- CuMnSb [I-4m2]: DFT (PBEsol) density of states within about 0.4 eV of the Fermi energy 0.376 states/eV per atom, maximum site-projected spin moment 3.912 Bohr magnetons; vs experiment: CuMnSb (cubic half-Heusler, F-43m): ordered moment 3.9 μB (for Mn)